First-principles data

Ga8Te3Se3S2 (Cm), +4.5% uniaxial strain along [010], other dimensions held by HSE06@PBE → calculated band gap 0.88 eV
BaSrZnAs2 (P3m1, no. 156) by PET-MAD-S 1.6 (machine-learned potential) → formation energy per atom -0.99 eV/atom
Si2GeO6 (C222), +2% biaxial strain in the (100) plane by DFT (PBEsol) → cell parameter a 5.043 Å, unit-cell parameter b 9.226 Å, length of lattice vector c 5.780 Å, ρ_calc 2.776 g/cm^3, average nearest-neighbour interatomic distance 1.636 Å, shortest Ge nearest-neighbour distance 1.742 Å
W2TiMoSe8 (Pmm2, no. 25), at 1.5 gigapascals by GFN1-xTB (tight binding) → electronic density of states near the Fermi level (within about 0.4 eV) 0.405 states/eV per atom
CuAlNBr (R3m, no. 160) by PBE+D3(BJ) → formation energy per atom 0.05 eV/atom
zabuyelite (lithium carbonate), (001) plane strained biaxially by +2.4%, remaining dimensions unchanged by HSE06@PBE → calculated min. direct gap 7.251 eV [expt.: unstrained Li2CO3 (C2/c): optical gap = 7.5 eV (roughly, between 7.1 and 7.6 eV by the onset's assumed shape, at 295 K, by reflection electron energy loss spectroscopy)]
PtMoSe2Te2 (P3m1) by DFT-LDA → formation energy per atom -0.21 eV/atom
GaAlSb2 (P-4m2, no. 115) by HSE06@PBE → calculated min. direct gap 0.919 eV
BiRuO3 (R3c, no. 161), +0.5% isotropic strain within the (0001) plane by DFT (PBE) → perpendicular strain ε_⊥ along the (0001) normal -0.662 %
HfC (P63/mmc) by DFT (r2SCAN) (remark: doubtful: it includes the strain energy of another functional's geometry) → formation energy per atom -0.87 eV/atom [expt.: HfC (cubic, Fm-3m): formation enthalpy = -225.9 kJ/mol (298 K)]
CoPdF4 (Cmmm), +1.5% biaxial strain in the (001) plane by CHGNet 0.3.0 (machine-learned potential) → strain energy per atom 1.279 meV atom⁻¹, mean in-plane stress (negative in compression) 0.985 GPa
TaNiGe2Si2 (F222, no. 22) by DFT-LDA → formation energy per atom -0.04 eV/atom
MnSnO4 (Cmmm, no. 65) by LDA+U → total magnetic moment per atom 0.50 μB per atom
AuGaC2O6 (R-3) by DFT (r2SCAN) → CBM effective mass 0.82 m0
CuGe2 (I4/mcm, no. 140), initial structure: Fmmm by DFT (PBEsol) → electronic density of states near the Fermi level (within about 0.2 eV) 0.349 states/eV per atom
Zn2NBr (P3m1, no. 156) by PET-OMAD-S+D3(BJ) (machine-learned potential) → bulk modulus B_0 58 GPa
HfGeSi2O8 (Pmmm) by revTPSS → CBM effective mass 0.44 m0
K6Si2O7 (P2_1/c, no. 14) by DFT-LDA (remark: doubtful) → hole conductivity effective mass (directional harmonic mean) 7.888 m0
RbLaAsCl (R3m, no. 160), +0.5% isotropic strain within the (0001) plane by DFT (PBEsol) → cell volume per atom 33.0 Å³/atom
Zn2CdSe3 (Cmc21) by DFT (r2SCAN) → ρ_calc 5.396 g/cm^3, average nearest-neighbour interatomic distance 2.487 Å, cell parameter a 12.34 Å, unit-cell parameter b 7.124 Å, length of lattice vector c 6.724 Å, average Se-site bond length (4 nearest neighbors) 2.523 Å
InAl2N2As (P3m1, no. 156) by PET-OMat-S (machine-learned potential) → lowest optical phonon frequency at Γ (imaginary shown as negative) 99.27 cm^-1
LuYAl2O6 (Imm2, no. 44), keeping the LaYAl2O6 lattice by DFT (PBE) (remark: without LO-TO splitting) → highest Γ-point phonon frequency 677 cm^-1
B2 IrAl (Pm-3m), at 3 GPa by DFT-LDA → cell volume per atom 13.0 Å³/atom
CdIn4As4S (R3m, no. 160) by DFT (PBE) → cell parameter a 4.349 Å, length of lattice vector c 53.08 Å, ρ_calc 5.177 g/cm^3, average nearest-neighbour interatomic distance 2.633 Å